| compound | symmetry | system | method | remark | result | measured |
|---|---|---|---|---|---|---|
| Na2H8AsPO10 | Pm | - | PBE | - | effective mass of electrons 0.69 mₑ | - |
| Au3In2Sb | C2/m | - | PBE | - | N(E) within ~0.2 eV of E_F 0.349 states/eV per atom | - |
| YAlO3 | R32 | substitutional N on the O site (next to 2 Al and 2 Y), 16.7% N substitution | TASK | - | total magnetic moment per cell 1 μB; maximum spin magnetic moment on a single atom 0.303 μB | - |
| CoNiGeSi (010) surface | Pmc21 | 5.8-Å-thick slab | PBEsol | - | N(E) within ~0.2 eV of E_F 0.502 states/eV per atom | - |
| 3R-MoSSe | - | 2D sheet, 2L | HSE03 | doubtful | electron affinity χ 3.52 eV | - |
| Sr2Pt2Cd (100) surface | Immm | 6.8-Å-thick slab | r2SCAN | doubtful: it includes the strain energy of another functional's geometry | specific surface energy 0.81 J/m2 | - |
| wurtzite CdS (11-20) surface | - | 10.5-Å-thick slab | RPBE | - | ionisation energy 5.98 eV | CdS (P63mc): ionisation energy 7.26 eV (photoemission) |
| Sc4InGa | P-6m2 | - | MACE-MPA-0 (machine-learned potential) | - | C44 51.09 GPa | - |